Crystal	Symmetry	System	Method	Remark	Result	experiment
monoclinic PbGe2Te3	#8	-	PBEsol	without LO-TO splitting	highest-frequency Γ mode without LO–TO splitting 138 cm⁻¹	-
monoclinic Zn3PbTeSSe2	#8	-	MS2	doubtful: it includes the strain energy of another functional's geometry	ΔHf -0.46 eV per atom	-
monoclinic Ti3S2O4	#12	-	r2SCAN+D3(BJ)	-	mean S–neighbor distance (3 nearest neighbors) 2.435 Å; mean O–neighbor distance (3 nearest neighbors) 1.958 Å	-
Hg4SSe2Te	P-4m2	-	Stillinger-Weber (force field)	without LO-TO splitting	highest-frequency Γ mode without LO–TO splitting 333 cm⁻¹	-
tetragonal Ag4Rh	#87	-2.4% uniaxial deformation along [001]	PBEsol	-	wavenumber of the lowest-lying optical phonon at the Brillouin zone centre (negative if imaginary) 114.9 cm⁻¹	-
tetragonal PdPt6Ti	#123	at a pressure of 15 GPa	EAM (force field)	-	wavenumber of the lowest-lying optical phonon at the Brillouin zone centre (negative if imaginary) 75.26 cm⁻¹	-
SrOBr	C2/m	at 6 GPa	r2SCAN+D3(BJ)	-	unit-cell parameter a 5.883 Å; b-axis lattice constant 5.244 Å; cell length c 7.656 Å; D_calc 5.162 g/cm^3; nearest-neighbor distance averaged over all atoms 2.282 Å; shortest center-to-vertex distance in the Br coordination polyhedron 2.930 Å	-
tetragonal CuLaN	#131	-	r2SCAN	-	ρ0 × λ (∥ c) 18.05 10⁻¹⁶ Ω m²	-
CdO	R3m	-	LDA	-	mean atomic volume 15.8 Å³ per atom	CdO (Fm-3m): volume = 12.95 Å³/atom (diffraction)
B19 nitinol	-	-	SevenNet-l3i5 (machine-learned potential)	doubtful: it relaxed to a cell whose proportions differ from the given one's by over 8%	wavenumber of the lowest-lying optical phonon at the Brillouin zone centre (negative if imaginary) 80.00 cm⁻¹	-
rhombohedral Sc2BiLaO6	#146	keeping the LaBiAl2O6 lattice	SevenNet-l3i5 (machine-learned potential)	-	wavenumber of the lowest-lying optical phonon at the Brillouin zone centre (negative if imaginary) 95.00 cm⁻¹	-
monoclinic ordered Ba0.5Ca0.5AuAs0.5P0.5	#12	-	PBEsol	-	mean atomic volume 23.2 Å³ per atom	-